First-principles data

Crystal & Symmetry & Method & Remark & Theoretical G₀W₀ quasiparticle band gap [eV] & experiment \\
\hline
orthorhombic AgLiF$_{4}$ & Cmc2$_{1}$, #36 & G0W0@r2SCAN & - & 4.77 & - \\
orthorhombic perovskite HfSrO$_{3}$ & Pnma, #62 & G0W0@r2SCAN & - & 6.54 & HfSrO3 (Pnma): band gap 6.1 eV (film, spectroscopic ellipsometry) \\
orthorhombic Mo$_{2}$TbCsO$_{8}$ & Pccm, #49 & G0W0@r2SCAN & 4f levels left out & 5.89 & - \\
orthorhombic LiRbO & Pnma, #62 & G0W0@r2SCAN & - & 4.83 & - \\
triclinic ordered Ti$_{3}$Sn$_{2}$W$_{1.5}$Mo$_{0.5}$O$_{16}$ & P1, #1 & G0W0@r2SCAN & - & 3.70 & - \\
orthorhombic Al$_{4}$Bi$_{2}$O$_{9}$ & Pbam, #55 & G0W0@r2SCAN & - & 4.88 & - \\
triclinic AlVP$_{4}$O$_{14}$ & P$\bar{1}$, #2 & G0W0@r2SCAN & - & 3.59 & - \\
KInSe2 & I4/mcm & G0W0@r2SCAN & - & 3.19 & KInSe2 (C2/c): band gap 2.71 eV (film, UV/visible spectroscopy) \\
rhombohedral VTaLi$_{2}$O$_{6}$ & R3, #146 & G0W0@r2SCAN & - & 4.14 & - \\
monoclinic Mg$_{2}$ScO$_{5}$B & P2/m, #10 & G0W0@r2SCAN & - & 6.63 & - \\
B-Nb$_{2}$O$_{5}$ & C2/c, #15 & G0W0@r2SCAN & - & 4.08 & Nb2O5 (U3O8 type): band gap 3.3 eV \\
orthorhombic SnCaRb$_{2}$O$_{4}$ & Pbcn, #60 & G0W0@r2SCAN & - & 4.93 & - \\
rhombohedral ordered Ba$_{0.5}$Sr$_{0.5}$O & R$\bar{3}$m, #166 & G0W0@r2SCAN & - & 4.61 & - \\
trigonal Sr$_{7}$Na$_{2}$O$_{8}$ & P$\bar{3}$m1, #164 & G0W0@r2SCAN & - & 5.19 & - \\
orthorhombic As$_{2}$Se$_{5}$ & Fdd2, #43 & G0W0@r2SCAN & - & 2.77 & - \\
tetragonal HgF$_{2}$ & P4$_{2}$/mnm, #136 & G0W0@r2SCAN & - & 3.68 & - \\